Crystal; Space group; System; Theory; V/N [A^3/atom]; lab value
Sr₃CrGaO₆ (strontium chromium gallium oxide); No. 167; -; PBE+U; 13.6; -
CdSe2O5; C2/c; -; SevenNet-l3i5 (machine-learned potential); 16.6; volume = 14.89 Å³/atom (298 K, diffraction)
CuAu-type In₀.₅Ga₀.₅As; -; -; PBE+D3(BJ); 25.9; -
ZnGeO₂; No. 36; -; LDA; 11.2; -
Ti₃NbSi₂Ge₂; No. 47; -; PET-OMAD-S (machine-learned potential); 15.2; -
intermetallic NiFe; No. 221; under 7.5 GPa pressure; EAM (force field); 11.0; NiFe (P4/mmm) at ambient pressure: volume = 11.49 Å³/atom (diffraction)
VSnSe₄ (vanadium tin selenide); No. 164; -; PBE+D3(BJ); 22.3; -
Sr₂CaMoO₆ (strontium calcium molybdenum oxide); No. 225; under 6 GPa pressure; CHGNet 0.3.0 (machine-learned potential); 13.9; Sr2CaMoO6 (P21/c) at ambient pressure: volume = 13.79 Å³/atom (diffraction)
WVO₄ (tungsten vanadium oxide); No. 65; [100] axis strained uniaxially by -1%; GGA-PBEsol; 10.3; -
intermetallic Fe₅Ni₂; No. 12; ε_biax = +2.4% in the (001) plane; EAM (force field); 11.5; -
GaP (gallium phosphide); No. 194; -; rVV10; 25.4; GaP (F-43m): volume = 20.24 Å³/atom (diffraction)
intermetallic CoPd; No. 221; -; MACE-MPA-0 (machine-learned potential); 13.7; -
Pb₂MgS₂Se; No. 71; ε_biax = -3.6% in the (001) plane; GGA-PBE; 23.8; -
rhombohedral GeSe; -; ε_biax = +1% in the (0001) plane; GGA-PBE; 23.8; unstrained GeSe (Pnma): volume = 22.57 Å³/atom (diffraction)
Ni₃PtGeSi₃; No. 6; -; GGA-PBE; 13.5; -
filled skutterudite Fe₄BaSb₁₂; -; -; GGA-PBEsol; 22.2; -
MgAl₂O₄ (magnesium aluminum oxide); No. 74; -; vdW-DF; 9.8; MgAl2O4 (Fd-3m): volume = 9.42 Å³/atom (diffraction)
Sr₂ZrSnO₆ (strontium zirconium tin oxide); No. 25; -; GGA-PBEsol; 13.8; -
IrV₃O₆ (iridium vanadium oxide); No. 160; ε_biax = +1.5% in the (0001) plane; GGA-PBE; 20.9; -
Ba₂NbSnO₆ (barium niobium tin oxide); No. 123; -; SevenNet-l3i5 (machine-learned potential); 14.7; -
TlInBi2; P4/mmm; -; GGA-PBE; 31.4; -
ordered Sn₀.₂₅Si₀.₂₅Ge₀.₅; No. 156; [11̄00] axis strained uniaxially by +1.2%; GGA-PBE; 26.0; -
Zn₂EuCSe; No. 156; ε_biax = -2% in the (0001) plane; MACE-MPA-0 (machine-learned potential); 17.5; -
Ta₂WN₃ (tantalum tungsten nitride); No. 189; -; GGA-PBEsol; 11.1; -